First-principles data

orthorhombic MgSiN₂ [Pna2₁, #33] by diffusion Monte Carlo on cohesion (with LDA's fixed nodes) → DMC cohesive energy 5.34 eV atom⁻¹
cubic antiperovskite Sr₃SbN by G0W0 with spin-orbit coupling → computed bandgap 1.13 eV [measured: band gap 1.15 eV (powder, diffuse reflectance)]
Th₄NiGe₈ (101) [Pmm2, #25], NSP calculation by DFT (r2SCAN) → γ_surf 1.05 J m-2
Cs₂RbYBr₆ (111) [Fm3̄m, #225] by r2SCAN+rVV10 (remark: perhaps lowered by a distortion) → γ_surf 0.18 J m-2
NiPd [R3̄m, #166] by DFT (r2SCAN) → E_f 0.03 eV atom⁻¹
ThNi₂Al (101̄3) [P6₃/mmc, #194], NSP calculation by DFT (r2SCAN) → γ_surf 1.54 J m-2
MnSn [P4/nmm], (110) surface by DFT (r2SCAN) → work function 4.21 eV
Er3ScS6 [P21/m] by hybrid DFT (HSE06) → volume per atom 21.5 Å3/atom
orthorhombic LaFeO₃ [Pnma, #62] by derived from the RPA on the spins' coupling (on r2SCAN+U's orbitals) → RPA energy of the ferromagnetic state relative to the most stable antiparallel order 210 meV per magnetic atom
Nd₃Bi₇ (013) [Immm, #71] by r2SCAN+rVV10 → work function 4.02 eV
CrTiO4 [P21/c] by DFT (r2SCAN) → magnetization M 0.33 μB/atom
YMn₄Al₈ [I4/mmm, #139] by PBEsol+DMFT at 600 K with a fixed double counting → DMFT magnetic-ion character of the band-edge states (lesser of the two edge values, 0 if there is no gap or a broad band defines it) 0.00 %, mean long-time local moment on manganese in dynamical mean-field theory 1.84 μ_B
Ca₂GaGeN [P2₁/m, #11] by hybrid DFT (HSE06) → computed smallest direct gap 1.29 eV
β1-Cu₃Al [Fm3̄m, #225] by DFT (r2SCAN) → crystal density 7.48 g/cm^3, atomisation energy per atom 4.00 eV atom⁻¹, density of states at the Fermi level 0.257 per eV per atom
Bi₂GeO₅ (310) [Cmc2₁, #36] by r2SCAN+rVV10 → γ_surf 0.91 J m-2
CaCuBi (101̄3) [P6₃/mmc, #194] by DFT (r2SCAN) → γ_surf 0.69 J m-2
Sc₂TeS [R3m, #160] by DFT (r2SCAN) → crystal density 4.91 g/cm^3, energy above the convex hull of competing phases 41 meV/atom, atomisation energy per atom 5.04 eV atom⁻¹, density of states at the Fermi level 0.12 per eV per atom
LaCo₃GeC [P6/mmm, #191], NSP calculation by DFT (r2SCAN) → volume per atom 12.8 Å3/atom
CaSiO₃ [P2₁/c, #14] by hybrid DFT (HSE06) → computed bandgap 6.74 eV
Co3ZnC [Pm-3m] by DFT (r2SCAN) → shear modulus 93 GPa, Young's modulus 243 GPa
Cs₂PdH₆ [Fm3̄m, #225] by DFT (r2SCAN) → average energy required to remove all H₂ 0.84 eV per molecule, theoretical gravimetric H₂ release capacity 1.60 %
AuScO₂ [P6₃/mmc, #194] by DFT (r2SCAN) → magnetization M 0.00 μB/atom
LiV₄O₁₀ [P1, #1] by r2SCAN+U (remark: the magnetic order is undecided) → largest atomic magnetic moment 0.66 μ_B, saturation magnetization 0.00 T, ferromagnetic stabilization energy relative to the lowest competing magnetic order -1 meV per magnetic atom
Ta6Co16Si7 [Fm-3m], (100) surface by DFT (r2SCAN) → work function 4.67 eV
PrAsTe [Pnma, #62] by hybrid DFT (HSE06) → E_f -1.42 eV atom⁻¹
Cs2WBr6 [I4/mmm] by DFT (r2SCAN) → crystal density 4.81 g/cm^3, energy above the convex hull of competing phases -59 meV/atom, atomisation energy per atom 3.24 eV atom⁻¹
alpha-AgGaO2 [R-3m] by hybrid DFT (HSE06) → computed bandgap 2.02 eV [measured: band gap 2.4 eV (α)]
Fe₇Ga [I4/mmm, #139] by r2SCAN, Reuss's bound at 300 K → bulk modulus (Reuss bound) at room temperature calculated with r²SCAN 155.8 GPa
Fe₄CoAl (011̄1) [P3m1, #156] by DFT (r2SCAN) → γ_surf 2.53 J m-2
Sr₃Si₄P₆ [P1̄, #2], NSP calculation by DFT (r2SCAN) → computed bandgap 0.85 eV
Ti₃V₂Ge₃ [P6₃/mcm, #193] by DFT (r2SCAN) → crystal density 6.35 g/cm^3, energy above the convex hull of competing phases -29 meV/atom, atomisation energy per atom 5.06 eV atom⁻¹, density of states at the Fermi level 0.43 per eV per atom
Cu3Au-type Mn₃Sb by DFT (r2SCAN) → E_f -0.08 eV atom⁻¹